First-principles data

PbSnGe2Te4 (space group No. 8) by hybrid DFT (HSE06) -> volume per atom 30.8 Å^3/atom
Rh2VO6 (space group P42/mnm) by DFT (r2SCAN) -> volume per atom 10.2 Å^3/atom
PdF2-type CoF2 by DFT (r2SCAN) -> volume per atom 10.6 Å^3/atom [lab value: CoF2 (P42/mnm): volume = 11.68 Å³/atom (diffraction)]
CdI2-type GeS2 by r²SCAN+rVV10 -> volume per atom 19.8 Å^3/atom [lab value: GeS2 (I-42d): volume = 22.88 Å³/atom (diffraction)]